Simulation summary

Formula  Symmetry  Method  Calculated band-gap energy [eV]  experiment
marcasite-type RuTe2  Pnnm, #58  HSE06  1.08  RuTe2 (phase not stated): band gap = 0.25 eV
defect chalcopyrite CdIn2Te4  -  DD-r2SCANH with spin-orbit coupling  1.61  band gap = 1.27 eV (optical absorption)
rhombohedral MgMnTi2O6 (magnesium manganese titanium oxide)  R3, #146  r2SCAN  1.89  -
cubic Cr4SiSe8  F-43m, #216  HSE06  0.77  -
trigonal SrZrTeO6  P312, #149  HSE06  4.54  -
spinel FeV2O4  -  r2SCAN+U  1.05  -
RhSnTe  P21/c  r2SCAN+rVV10  0.24  -
monoclinic Sr3Al2As4 (strontium aluminum arsenide)  C2/c, #15  an optimally tuned hybrid with spin-orbit coupling  2.01  -